tetragonal barium nickel carbide (BaNiC2) (P4_1) by r2SCAN+rVV10 => modulus of rigidity (G) 49 GPa, modulus of elasticity 126 GPa
brannerite-type ZnV2O6 (C2/m) by r2SCAN+U => modulus of rigidity (G) 38 GPa, modulus of elasticity 95 GPa
rhombohedral indium aluminum telluride (InAlTe2) (R3m) by r2SCAN meta-GGA => modulus of rigidity (G) 11 GPa, modulus of elasticity 27 GPa
trigonal Cd2Mg6SeS7 (P3m1) by r2SCAN meta-GGA => modulus of rigidity (G) 19 GPa, modulus of elasticity 52 GPa
Ca3Al2Ge3O12 (C2) by r2SCAN meta-GGA => modulus of rigidity (G) 60 GPa, modulus of elasticity 154 GPa
monoclinic CuO (C2/c) by r2SCAN+U => modulus of rigidity (G) 29 GPa, modulus of elasticity 80 GPa; vs experiment: shear modulus = 47 GPa (polycrystal, measured elastic data extrapolated to full density), Young's modulus = 125 GPa (polycrystal, measured elastic data extrapolated to full density)
cubic Hf4CN3 (Pm-3m) by r2SCAN meta-GGA => modulus of rigidity (G) 188 GPa, modulus of elasticity 458 GPa
MnP-type nickel monosilicide by DFT (PBEsol) => modulus of rigidity (G) 89 GPa, modulus of elasticity 229 GPa; vs experiment: NiSi (Pnma): Young's modulus = 132 GPa (average in polycrystalline thin film)
L12 Co3Ta by r2SCAN meta-GGA => modulus of rigidity (G) 91 GPa, modulus of elasticity 243 GPa
rhombohedral hafnium beryllium carbide (Hf3Be4C5) (R-3m) by r2SCAN meta-GGA => modulus of rigidity (G) 210 GPa, modulus of elasticity 482 GPa
trigonal tantalum vanadium tungsten germanide (Ta3V6WGe2) (P3m1) by DFT (PBEsol) => modulus of rigidity (G) 81 GPa, modulus of elasticity 215 GPa
rhombohedral SnP2Se3S3 (R3) by r2SCAN+rVV10 => modulus of rigidity (G) 16 GPa, modulus of elasticity 39 GPa
CdGeO3 perovskite (Pnma) by r2SCAN meta-GGA => modulus of rigidity (G) 111 GPa, modulus of elasticity 283 GPa
SnSiTe2 (Cm) by r2SCAN+rVV10 => modulus of rigidity (G) 29 GPa, modulus of elasticity 68 GPa
monoclinic VP2O6 (C2/c) by r2SCAN+U => modulus of rigidity (G) 55 GPa, modulus of elasticity 137 GPa
HoNiC2 (Amm2) by r2SCAN meta-GGA => modulus of rigidity (G) 108 GPa, modulus of elasticity 269 GPa